rock-salt PbSe (space group Fm-3m) was studied in vdW-DF3-opt2, where its effective isotropic shear modulus μ equals 29.1 GPa, its E (polycrystalline average) equals 73.5 GPa, its isotropic Poisson ratio ν equals 0.263, its elastic stiffness constant C11 equals 134 GPa, its elastic stiffness constant C12 equals 10.7 GPa and its elastic stiffness constant C13 equals 10.7 GPa. As measured, PbSe (Fm-3m) has a shear modulus of 25.9 GPa (clausthalite), a Young's modulus of 64.8 GPa, a Poisson's ratio of 0.29 (rock salt, ultrasonic sound velocity), a C11 of 124 GPa (300 K) and a C12 of 19.3 GPa (300 K).
scheelite-type barium tungstate (space group I41/a) was studied in r2SCAN+D4 (remark: without LO-TO splitting), where its ω_max(Γ) equals 940 cm-1. Experimentally, it has a highest zone-centre phonon of 926 cm⁻¹ (scheelite, single crystal, 300 K, Raman scattering).